First-principles data

- ordered TiMg0.5Zn0.5Ga in P-6m2, 1 + 1 superlattice: r2SCAN volume 16 Å³/atom
- ordered La2Se1.5S1.5 in P-1, 2 + 2 superlattice: PET-OMat-S (machine-learned potential) volume 29 Å³/atom
- Cd4SSeTe2 in I-4: PBEsol volume 30 Å³/atom
- La2Pd2Ga4SiGe in Pmm2, 1 + 1 superlattice: PBEsol volume 19 Å³/atom
- post-perovskite calcium stannate: PBEsol volume 12 Å³/atom [measured: CaSnO3 (Pm-3m): volume = 10.97 Å³/atom (diffraction)]
- LiNbO3-type magnesium titanate in R3c: rigid-ion Morse (force field) volume 10 Å³/atom [measured: MgTiO3 (R-3): volume = 10.26 Å³/atom (diffraction)]
- Pt2Al3 in P-3m1: EAM (force field) volume 16 Å³/atom
- IrFe2Co2Ni in P2, 1 + 1 superlattice: PET-OMat-S (machine-learned potential) volume 12 Å³/atom
- CaMgPN3 in Cm, 2 + 2 superlattice: r2SCAN volume 12 Å³/atom
- ZrGeO4 (zirconium germanate) in Cmmm: MACE-MPA-0 (machine-learned potential) volume 12 Å³/atom [measured: ZrGeO4 (I41/a): volume = 10.41 Å³/atom (diffraction)]
- FeAuGa2 in Pmma: PBEsol volume 15 Å³/atom
- Ta8MnFeP2 in P422, 1 + 1 superlattice: MACE-MPA-0 (machine-learned potential) volume 16 Å³/atom
- Mn (manganese) in Im-3m: MEAM (force field) volume 12 Å³/atom [measured: Mn (I-43m): volume = 12.20 Å³/atom (diffraction)]
- WC-type tantalum carbide in P-6m2: PBEsol volume 11 Å³/atom [measured: TaC (Fm-3m): volume = 11.04 Å³/atom (diffraction)]
- La2NiPtCu4 in Pc, 2 + 2 superlattice: PBEsol volume 18 Å³/atom
- CuAu-ordered copper indium sulfide: PBEsol+D3(BJ) volume 20 Å³/atom [measured: CuInS2 (I-42d): volume = 21.20 Å³/atom (diffraction)]